Task: estimate the GW (G₀W₀@PBE) result for AsClCuP [P3m1] (remark: doubtful: the step to a band edge, which was taken from another method's bands, may not hold here).
Answer: calculated Eg 0.4 eV

Task: estimate the DFT (PBEsol) result for Ba2FeTeO6 [I4/mmm].
Answer: calculated Eg 0.0 eV

Q: What does DFT (r2SCAN) give for zincblende boron monophosphide?
A: The calculated Eg is 1.4 eV.
Experiment gives it a band gap of 2.0 eV (300 K).

Q: What does hybrid DFT (HSE06) give for ordered CdSe₀.₂₅Te₀.₇₅ [P1] (Cm order with 42% unlike pairs)?
A: The calculated Eg is 1.4 eV.